MnCa5O6 [C2/m, monoclinic] by HSE06 => calculated minimum direct band gap 4.40 eV
Ce4Li3O4S4 [I-42m, tetragonal], (103) slab by r²SCAN => surface energy per unit area 0.90 J m-2
BaCuSn3 [Cmmm] by r²SCAN => average volume per atom 27.6 Å³/atom
CoFe4Si [P4/mmm, tetragonal] by r²SCAN => maximum local magnetic moment 2.94 Bohr magnetons, saturation magnetic polarisation Js 0.00 T, unsigned degree of spin polarisation at EF 0.00 %, energetic preference for ferromagnetism over the lowest-lying alternative ordering -14 meV per magnetic atom
Pd3ZrSi3 [Cmcm, orthorhombic] by r²SCAN => average volume per atom 15.1 Å³/atom [experiment: volume = 14.91 Å³/atom (295 K, diffraction)]
MoAl5 [P6322] by r²SCAN => modulus of rigidity (G) 106 GPa, Young's modulus (Y) 252 GPa
Al4Co5Si [P4/mmm, tetragonal] by r²SCAN => average volume per atom 11.1 Å³/atom
MnSrNaH6 [F-43m, cubic] by r²SCAN => maximum local magnetic moment 1.54 Bohr magnetons, saturation magnetic polarisation Js 0.00 T, energetic preference for ferromagnetism over the lowest-lying alternative ordering -3 meV per magnetic atom
Cd5OS4 [I-4, tetragonal] by r²SCAN => net spin moment 0.00 Bohr magnetons per atom
BiAsSe3 [Pnma, orthorhombic] by r2SCAN+D4 => modulus of rigidity (G) 9 GPa, Young's modulus (Y) 23 GPa
Al5Si [Cmmm] by r²SCAN => volumetric mass density 2.91 g cm⁻³, ΔE vs. competing phases 96 meV atom⁻¹, cohesion energy 3.68 eV/atom, total density of states (TDOS) at EF 0.36 per eV per atom
Ba2Sn3S8 [C2/m] by r²SCAN => hydrogenic donor ionization energy ED 35.6 meV, donor Bohr radius 16.0 angstrom, static dielectric constant for point-charge screening 12.7
Ni2TmGe2 [I4/mmm, tetragonal], (103) slab, nonmagnetic calculation by r²SCAN => surface energy per unit area 1.20 J m-2
SrCaC2O6 [Pmc2_1, orthorhombic] by HSE06 => calculated minimum direct band gap 6.85 eV, calculated SOC-corrected band gap 6.78 eV
Li3AsO4 [Pmn2_1, orthorhombic] by r²SCAN => net spin moment 0.00 Bohr magnetons per atom
GeAs2 [Pbam, orthorhombic] by HSE06 => calculated minimum direct band gap 1.36 eV [experiment: band gap = 1.06 eV]